Calculations on the zirconium indium nitride Zr₃InN (space group C2/m) with DFT-r2SCAN yield an average volume per atom of 18.9 A^3/atom.
With DFT-r2SCAN, we obtain for delta-Ga (space group R-3m) an average volume per atom of 18.2 A^3/atom. Experimentally, it has a volume of 18.44 Å³/atom (191 K, diffraction).
Calculations on the La-Cu-Zn-Al compound La₂CuZnAl₆ (space group P4mm) with DFT-r2SCAN yield an average volume per atom of 19.9 A^3/atom.
Calculations on the Ti-Nb-Mo compound Ti₆Nb₂Mo (space group P3̄m1) with DFT-r2SCAN yield an average volume per atom of 17.1 A^3/atom.
Calculations on CaYCu2 (space group P4/mmm) with DFT-r2SCAN yield an average volume per atom of 21.6 A^3/atom.
Calculations on the La-Co-Zn compound La₆CoZn₂ (space group P6̄2m) with DFT-r2SCAN yield an average volume per atom of 28.3 A^3/atom.
With DFT-r2SCAN, we obtain for Sc5CoNi2In2 (space group P4/mbm) an average volume per atom of 18.7 A^3/atom.
With DFT-r2SCAN, we obtain for the neodymium molybdenum rhenium oxide NdMoReO₈ (space group P2₁/c) an average volume per atom of 17.1 A^3/atom. As measured, it has a volume of 16.82 Å³/atom (diffraction).